First-principles data

Compound  Space group  Case  Functional  Remark  Ionization potential (IP) [eV]  experiment
akimotoite (MgSiO3)  R-3  (10-11) surface, 8.0 Å film  DFT (r2SCAN)  -  5.77  -
HgZrS3  R-3c  (11-20) slab, 13.2 Å film  DFT-PBEsol  -  6.17  -
Sn3SSeTe  P3m1  (11-20) slab, 4.2 Å film  hybrid DFT (HSE06)  -  5.09  -
ordered Cd0.5Zn0.5S  R3m  (11-20) slab, 3.9 Å film  DFT-PBEsol  -  6.06  -
ordered Ge0.5Si0.5O2  Pmn21  (1 0 0) slab, 8.3 Å film  HSE06@PBE  -  8.27  -
Ga2AlAsSb2  Imm2  (1 0 0) slab, 6.4 Å film  HSE06@PBE  -  5.01  -
lonsdaleite (carbon)  P63/mmc  (10-11) slab, 12.5 Å film, hydrogen-capped  DFT-PBE  -  3.06  -
LaSO  Cmce  (1 1 0) slab, 13.4 Å film  r2SCAN+D3(BJ)  -  3.69  -
ordered Li2Ge0.5Si0.5S3  Cm  (0 1 0) slab, 17.7 Å film  HSEsol  -  6.73  -
MgZn2S2Se  P3m1  (11-20) slab, 5.9 Å film  PBE0@PBE  -  7.07  -
rocksalt thallium bromide  -  (0 0 1) slab, 10.2 Å film  DFT-PBE  -  5.49  -
CdBiS2Br  C2/m  (0 1 0) slab, 4.0 Å film  DFT (r2SCAN)  -  6.57  -
MnZnCl4  C2/m  sheet, 1 layer  r2SCAN+rVV10  -  6.96  -
InGaNAs  P3m1  (11-20) slab, 5.6 Å film  revPBE  -  4.63  -
vacancy-ordered double perovskite rubidium hexachlorotitanate  -  (1 1 1) slab, 11.8 Å film  HSEsol  -  7.71  -
CsKSiF6  F-43m  (1 1 0) slab, 6.1 Å film  DFT-PBEsol  -  7.79  -
Ga2AlPAs2  Imm2  (010) surface, 6.0 Å film  DFT-PBEsol  -  5.23  -
LiNbS3  R-3  (11-20) surface, 9.2 Å film  HSE06@PBE  -  6.73  -
orthorhombic zinc monoantimonide  Pbca  (0 1 0) slab, 3.8 Å film  DFT-PBEsol  -  4.64  -
GeBiSbTe4  R3m  sheet, 1 layer  rev-vdW-DF2  doubtful  5.37  -
bismuth oxytelluride (Bi2O2Te)  I4/mmm  (1 0 1) slab, 3.8 Å film  DFT-PBE  -  4.65  -
ordered Sn0.5Ge0.5  P-6m2  (0001) slab, 7.2 Å film, hydrogen-capped  DFT (LDA)  -  4.35  -
InGaAlSb3  Imm2  (1 0 0) slab, 8.9 Å film  AM05  -  4.45  -
boron nitride (BN)  -  S_N defect in a sheet, 1 in 16  DFT (r2SCAN)  doubtful  2.98  -
wurtzite aluminum nitride  P63mc  (11-20) slab, 9.4 Å film  DFT-PBE  -  5.82  AlN (P63mc): ionisation energy 9.5 eV (air-exposed epitaxial film, unchanged after sputter and anneal, synchrotron ARUPS)
Ga2AlP3  P3m1  (11-20) slab, 3.9 Å film  HSE06@PBE  -  6.19  -
Sb2Se2Te  R3m  sheet, 3 layers  PBE+D3(BJ)  doubtful  5.38  -
InTe  P63/mmc  sheet, 3 layers  HSE06@PBE  -  5.12  -
LaSH  P4/nmm  (1 0 0) slab, 4.1 Å film  HSE06@PBE  -  5.87  -
ordered In0.6Ga0.4P0.6As0.4  Imm2  (1 0 0) slab, 4.1 Å film  DFT-PBE  -  5.12  -
titanium dioxide(B)  C2/m  (1 1 0) slab, 10.6 Å film  DFT (LDA)  -  7.61  TiO2 (P42/mnm): ionisation energy 8.2 eV ((110) face)
SnSi2  P3m1  (11-20) slab, 6.2 Å film, hydrogen-capped  PW91  -  4.87  -